HSE06@PBE predicts that cubic AlLaO₃ in Pm-3m, cubic (uniaxial strain ε = -1.5% along [110]) has a computed direct band gap of 5.170 eV. When unstrained AlLaO3 (R-3c) is measured, the band gap is 5.6 eV (single crystal, optical measurement).